Calculated properties

| compound | space group | case | functional | remark | theoretical bandgap energy [eV] | measured |
|---|---|---|---|---|---|---|
| wurtzite aluminum nitride | - | -1.5% uniaxial strain along [11-20] | PBE | - | 4.29 | unstrained AlN (hexagonal, P63mc): band gap = 6.28 eV (0 K) |
| cadmium chloride | R-3m | - | HSE06@PBE | - | 4.72 | band gap = 6.4 eV (single crystal, near-normal-incidence reflectance) |
| LaPt5 | P6/mmm | - | WC+SOC | - | 0.00 | band gap = 0 eV (CaCu5 type, a metal, no gap) |
| rock-salt zinc oxide | - | - | HSEsol | - | 2.62 | ZnO (wurtzite, P63mc): band gap = 3.2 eV |
| ordered Sc0.5Al0.5N | P3m1 | - | PBEsol | - | 3.04 | - |
| ordered Ga0.5Al0.5As | P3m1 | at 8 GPa | PBEsol | - | 1.08 | - |
| rock-salt BaTe | Fm-3m | +2% biaxial strain in the (001) plane, other dimensions held | HSEsol | - | 2.25 | - |
| NbWCN | P3m1 | - | revPBE | - | 0.00 | - |
| MgNiAs | F-43m | - | r2SCAN | - | 0.00 | - |
| hexagonal diamond silicon | - | +1% uniaxial strain along [11-20] | PBE | - | 0.31 | unstrained Si (4-layer polytype, P63/mmc): band gap = 1.2 eV (optical transmission) |
| TiMoN2 | Imm2 | -1.6% biaxial strain in the (001) plane | r²SCAN+rVV10 | doubtful: the gap is so narrow that the bands may be crossed or inverted | 0.11 | - |
| diamond (carbon) | - | -0.8% biaxial strain in the (001) plane | PBE0 | - | 5.99 | unstrained C (diamond, Fd-3m): band gap = 5.5 eV |